Simulation summary

Calculations on PbCsFBr2 [P4/mmm, tetragonal] (uniaxial strain ∥ [110]: -0.75%) with rev-vdW-DF2 yield a calculated band gap of 1.94 eV.
Calculations on Ta2O5 [Cmmm, orthorhombic] (+2% equibiaxial strain in (100)) with r²SCAN yield a calculated band gap of 2.60 eV. As measured, unstrained Ta2O5 (phase not stated) has a band gap of 4.0 eV (approximate).
Calculations on TiMoSe4 [P-6m2, hexagonal] with r²SCAN yield a calculated band gap of 0.00 eV.
Calculations on h-BN [P63/mmc, hexagonal] with LDA yield a calculated band gap of 3.36 eV. As measured, it has a band gap of 6.4 eV (hexagonal, approximate).
Calculations on CoSn [P63/mmc] with r²SCAN yield a calculated band gap of 0.00 eV. Experimentally, CoSn (P6/mmm) has a band gap of 0 eV (metallic, no gap).
Calculations on Al3GaP2As2 [Pm, monoclinic] (+2% equibiaxial strain in (001)) with HSE06 yield a calculated band gap of 2.10 eV.
With rVV10, we obtain for VZrHf2Se8 [P-3m1, trigonal] a calculated band gap of 0.00 eV.
Calculations on AlB2-type VB2 [P6/mmm, hexagonal] (pressure: 16 GPa) with MS2 yield a calculated band gap of 0.00 eV. As measured, VB2 (P6/mmm) at ambient pressure has a band gap of 0 eV (a metal, no gap).
With r²SCAN, we obtain for K2SbNbO6 [Pm, monoclinic] (+3% shear deformation between [100] and [010]) a calculated band gap of 1.25 eV.
With RPBE, we obtain for ZrMoO6 [Pmm2] (-3% biaxial strain in the (100) plane) a calculated band gap of 0.00 eV.
With HSE06, we obtain for TiPbCaSrO6 [I-4, tetragonal] (-1.5% equibiaxial strain in (001)) a calculated band gap of 3.21 eV.
Calculations on ordered ZnSe0.5Te0.5 [P3m1, trigonal] (-0.5% equibiaxial strain in (11-20)) with HSE06 yield a calculated band gap of 1.27 eV. Experimentally, unstrained ZnSe0.5Te0.5 (alloy, F-43m) has a band gap of 2.12 eV.